Q: What does DFT-LDA give for GaAl5As6 [Cm] (+1% uniaxial strain along [100])?
A: The computed band gap is 1.03 eV.

Task: estimate the PBE+D3(BJ) result for HfSSe [R3m] (remark: without LO-TO splitting).
Answer: ω_max(Γ) 324 cm⁻¹

Q: What does DFT (PBE) give for Al6PAs4Sb [No. 146]?
A: The formation energy per atom is -0.43 eV per atom.

Q: What does DFT (PBE) give for Ni2Co5Fe7 [No. 65]?
A: The volume per atom is 11.5 Å^3/atom.

Task: estimate the TPSS result for A-type La2O3 ((0001) plane strained biaxially by +0.8%) (remark: doubtful).
Answer: CBM effective mass 1.34 m₀

Q: What does rev-vdW-DF2 give for ordered HgTe0.5S0.5 [No. 8] (remark: doubtful: it includes the strain energy of another functional's geometry)?
A: The formation energy per atom is -0.10 eV per atom.

Q: What does DFT-LDA give for GaInNAs [No. 160] ((11-20) plane strained biaxially by -2%)?
A: The DOS within ~0.2 eV of E_F is 0.281 states/eV per atom and the ⟨σ_∥⟩ (tension positive) is -2.446 GPa.

Task: estimate the DFT-LDA result for SnCdTi4C2 [No. 187].
Answer: unit-cell parameter a 3.077 angstrom, c lattice constant 13.77 angstrom, mass per unit volume 6.565 g/cm3, avg. NN distance r_NN 2.302 angstrom, shortest center-to-vertex distance in the Sn coordination polyhedron 2.901 angstrom and maximum first-shell bond length around tin 3.077 angstrom

Q: What does DFT-LDA give for MoWSe2Te2 [No. 187] (+1.5% biaxial strain in (0001), no Poisson relaxation)?
A: The computed minimum direct energy gap is 0.228 eV.

Q: What does DFT (PBE) give for Cd2Mg2SeTe3 [No. 160]?
A: The lowest zone-centre optic mode frequency (negative when imaginary) is 26.01 cm⁻¹.

Q: What does r2SCAN meta-GGA give for ordered InTe0.5S0.5 [No. 46]?
A: The volume per atom is 29.9 Å^3/atom.

Task: estimate the DFT (PBE) result for Mn2PI [No. 8].
Answer: largest atomic spin magnetic moment 3.732 μB

In experiments on unstrained BN (hexagonal, AA' stacking, P63/mmc), the highest zone-centre phonon is 1367 cm⁻¹ (infrared spectroscopy).
Task: estimate the GFN1-xTB (tight binding) result for wurtzite BN ((0001) plane strained biaxially by -0.75%) (remark: without LO-TO splitting).
Answer: ω_max(Γ) 1047 cm⁻¹

Experimentally, TiPbO3 (Pm-3m) has a = 3.97 Å (cubic). Experimentally, TiPbO3 (P4mm) has a density of 7.9 g/cm³ (single crystal).
Q: What does DFT (PBEsol) give for cubic perovskite TiPbO3 (Pmmm initial structure)?
A: The mass per unit volume is 8.353 g/cm3, the avg. NN distance r_NN is 2.122 angstrom, the unit-cell parameter a is 3.920 angstrom and the shortest interatomic distance involving Pb is 2.772 angstrom.

Q: What does DFT (PBE) give for CeBaO2F2 [No. 160] (+1% biaxial strain in (10-10), no Poisson relaxation)?
A: The avg. NN distance r_NN is 2.363 angstrom, the shortest center-to-vertex distance in the O coordination polyhedron is 2.062 angstrom and the maximum first-shell bond length around oxygen is 2.934 angstrom.

Q: What does PBE+D3(BJ) give for Mo4Se4TeS3 [No. 8] ([100] axis strained uniaxially by +2%)?
A: The maximum first-shell bond length around selenium is 2.526 angstrom and the average transverse strain is -0.166 %.